Calculated properties

rhombohedral Ca7Cd25Al16As16S32 (R3m) by HSE06 -> theoretical E_g (direct) 1.81 eV
BiSb2S5 (C2/m) by r²SCAN+rVV10 -> theoretical E_g (direct) 0.80 eV
triclinic ZnAlPO (P1) by r²SCAN+rVV10 -> theoretical E_g (direct) 0.54 eV
orthorhombic AgMnSbO4F2 (Immm) by r²SCAN+U+rVV10 -> theoretical E_g (direct) 0.74 eV
trigonal Ca2Os2O7 (P3121) by HSE06 -> theoretical E_g (direct) 0.95 eV; vs experiment: Ca2Os2O7 (weberite, orthorhombic, Imma): band gap = 0.24 eV (20 K, optical reflectance)
CuNbN2 (R-3m) by SCAN -> theoretical E_g (direct) 0.78 eV
orthorhombic CuFeHf2O6 (Pca21) by r²SCAN+U -> theoretical E_g (direct) 0.72 eV
orthorhombic Ge4Se3S (Pmn21) by r²SCANh -> theoretical E_g (direct) 1.39 eV, theoretical band-gap energy (incl. SOC) 1.30 eV, crystal density 5.01 g/cm3, E_compound − E_competing phases 123 meV/atom; vs experiment: GeS0.25Se0.75 (alloy, Pnma): band gap = 1.27 eV (nanostructure, diffuse reflectance)
Ag(HF)(NO3) (P212121) by HSE06 -> theoretical E_g (direct) 4.00 eV
monoclinic Na2OsF7 (P21/c) by r²SCAN -> theoretical E_g (direct) 2.26 eV
tetragonal MgAl2Se4 (I-4) by HSE06 -> theoretical E_g (direct) 3.78 eV
tetragonal SrLaCuN2 (I41/amd) by r²SCAN -> theoretical E_g (direct) 0.71 eV
Zn3Mn5O8 (I-43m) by r²SCANh -> theoretical E_g (direct) 1.34 eV, crystal density 4.96 g/cm3, E_compound − E_competing phases 15 meV/atom
scheelite-type SrMoO4 (I41/a) by HSE06 -> theoretical E_g (direct) 5.25 eV
orthorhombic V5Tc5O24 (P21212) by HSE06 -> theoretical E_g (direct) 1.54 eV, crystal density 3.53 g/cm3, E_compound − E_competing phases 22 meV/atom
monoclinic MgZn3S4 (C2) by HSE06 -> theoretical E_g (direct) 2.96 eV; vs experiment: Zn0.75Mg0.25S (alloy, P63mc): band gap = 3.95 eV (film, 300 K, optical transmission)
MgAl2SiO6 (R-3m) by r²SCAN -> theoretical E_g (direct) 6.29 eV
Sc3O4 (P-1) by r²SCAN -> theoretical E_g (direct) 0.38 eV
cubic YB3C3 (Pm-3n) by HSE06 -> theoretical E_g (direct) 2.27 eV
K2Ba2OTe2 (I4/mmm) by HSE06 -> theoretical E_g (direct) 3.30 eV, theoretical band-gap energy (incl. SOC) 2.95 eV
triclinic WP2Se7 (P1) by r²SCAN+rVV10 -> theoretical E_g (direct) 1.23 eV
monoclinic LaMoN3 (Cm) by HSE06 -> theoretical E_g (direct) 1.83 eV
monoclinic Zn2OSe (P21), no spin by r²SCAN+rVV10 -> theoretical E_g (direct) 1.35 eV
tetragonal ThScAu2InSn (I-4) by HSE06 -> theoretical E_g (direct) 0.24 eV
monoclinic YGeO3 (Cc) by r²SCAN -> theoretical E_g (direct) 3.69 eV
triclinic BeB9O13(OH)3 (P1) by HSE06 -> theoretical E_g (direct) 9.72 eV
tetragonal Na4CdOF4 (P4/nmm) by HSE06 -> theoretical E_g (direct) 3.70 eV, theoretical band-gap energy (incl. SOC) 1.90 eV
cubic CsCuTe4 (P213) by r²SCAN+rVV10 -> theoretical E_g (direct) 0.97 eV
Sr2Al2SiO7 (P-421m) by HSE06 -> theoretical E_g (direct) 6.16 eV; vs experiment: optical gap = 5.72 eV (tetragonal, powder, host absorption edge, undoped, diffuse reflectance)
triclinic Be2(BO3)(NO3) (P1) by HSE06 -> theoretical E_g (direct) 5.81 eV
tetragonal CaGeP2 (I-42d) by HSE06 -> theoretical E_g (direct) 2.33 eV
rhombohedral strontium arsenate (R-3m) by HSE06 -> theoretical E_g (direct) 6.27 eV